Calculated properties

AlN (Fm-3m) by GW (G0W0 from PBE) → theoretical lowest direct bandgap 7.131 eV [measured: AlN (F-43m): smallest direct gap = 5.93 eV (film, spectroscopic ellipsometry)]
anatase-type ZrO2 by DFT-LDA → density ρ 4.902 g/cm3, average nearest-neighbour interatomic distance 2.052 Å, unit cell dimension a 3.973 Å, cell length c 10.58 Å, mean Zr-site bond distance (CN = 6) 2.078 Å [measured: ZrO2 (α, monoclinic, P21/c): density = 5.68 g/cm³ (293 K)]
ScAlO3 (C2/m), -3% uniaxial strain along [010], other dimensions held by DFT (PBE) → average nearest-neighbour interatomic distance 1.908 Å, minimum distance from O to its nearest neighbors 1.802 Å, distance from O to its farthest first-shell neighbor 2.293 Å
BiNbI8 (C2/m) by HSE03 → theoretical lowest direct bandgap 0.556 eV
PbAs2O6 (P-31m) by DFT (PBEsol) → theoretical bandgap 2.31 eV
Re2N3F3 (C2), +1.5% uniaxial strain along [001], other dimensions held by DFT (PBEsol) → average nearest-neighbour interatomic distance 1.859 Å, minimum distance from F to its nearest neighbors 1.985 Å, distance from F to its farthest first-shell neighbor 2.074 Å
TiS2 (P-3m1), +3% biaxial strain in the (0001) plane, other dimensions held by PBE+D3(BJ) → wavenumber of the lowest-lying optical phonon at the Brillouin zone centre (negative if imaginary) 131.1 cm-1
α-quartz SiO2 (P3_221), +1% uniaxial strain along [11-20] by PET-MAD-S 1.6 (machine-learned potential) → E_strained − E_unstrained 0.315 meV/atom, uniaxial stress (+ tensile, − compressive) 0.784 GPa
rock-salt ZrN (Fm-3m), +3% biaxial strain in the (110) plane by vdW-DF → volume 13.0 Å^3/atom [measured: unstrained ZrN (Fm-3m): volume = 11.99 Å³/atom (diffraction)]
CoNiB (Ima2), -1.6% biaxial strain in the (001) plane by DFT (PBEsol) → unit cell dimension a 4.091 Å, cell length b 4.837 Å, cell length c 5.000 Å, density ρ 8.623 g/cm3, average nearest-neighbour interatomic distance 2.076 Å, minimum distance from Co to its nearest neighbors 2.095 Å
Pb4SSe3 (P4/mmm), -4.5% uniaxial strain along [001] by HSE06 hybrid DFT → theoretical lowest direct bandgap 0.304 eV
ZrTiSn2 (Pmn2_1), -0.75% biaxial strain in the (010) plane by r2SCAN meta-GGA → volume 21.5 Å^3/atom